formula, space group, case, method, result, experiment
Cu2Ta4O11, "C2/c, no. 15", compare: mixture, PBEsol, GGA-PBEsol atomic volume 12.26 Å3/atom; PBEsol formation enthalpy ΔHf at 0 K -2.418 eV/atom, -
La3Nb2N6, I4/mmm, -, r2SCAN, V/N 15.2 Å3/atom, "volume 15.17 Å³/atom (155 K, diffraction)"
calcium hafnate (CaHfO3), "R3c, no. 161", (11-20) facet, r2SCAN, γ_surf 1.44 J/m^2, -
GeSCl2, "Pnna, no. 52", -, r²SCAN+rVV10, crystallographic density Dx 2.72 g/cm³; energy above the lowest-energy combination of other phases 8 meV/atom; cohesive energy (E_coh) 3.30 eV/atom, -
NaLaPdO3, "C2/m, no. 12", -, r2SCAN, shear modulus 38 GPa; Young modulus 100 GPa, -
sodium gallate (NaGaO2), "Pna2_1, no. 33", (100) facet, "DD-RSH-CAM, as a correction to r²SCAN+rVV10", DD-RSH-CAM ionization potential 8.70 eV; electron affinity χ calculated with DD-RSH-CAM 1.73 eV, -
Y4CoGa12, "Im-3m, no. 229", N at an interstitial site, r2SCAN, binding energy of a single interstitial N atom -0.52 eV; effective volume of one added nitrogen atom 10.2 Å^3; change in total magnetization of the cell upon insertion of one N atom 0.00 Bohr magnetons, -
Sn2Nb2O7, C2/m, -, r²SCANh, formation energy -2.26 eV/atom, -
CsNaSe, "P4/nmm, no. 129", -, HSE06, calculated minimum direct energy gap 3.22 eV, -
magnesium fluoride (MgF2), "Pbca, no. 61", (001) facet, r2SCAN, γ_surf 0.79 J/m^2, -
Tl2HgCl8, "C2/m, no. 12", -, "the study of doping limits (r²SCAN+rVV10, against HSE06's band edges)", n-type doping limit below the conduction band minimum 0.58 eV, -
YAlN2, "Pna2_1, no. 33", -, r2SCAN, crystallographic density Dx 4.36 g/cm³; energy above the lowest-energy combination of other phases 183 meV/atom; cohesive energy (E_coh) 5.93 eV/atom, -
Ti6Ga2N, "P-3m1, no. 164", "neutral N-site vacancy, N-rich", r2SCAN, formation energy 4.45 eV, -
Th5BSb4, "I4/m, no. 87", -, r²SCAN+rVV10, bulk modulus 85 GPa, -
Pd5HgP, "P4/mmm, no. 123", (112) facet, r2SCAN, γ_surf 1.25 J/m^2, -
YTi4N6, C2/m, -, r2SCAN, net magnetization 0.00 μB per atom, -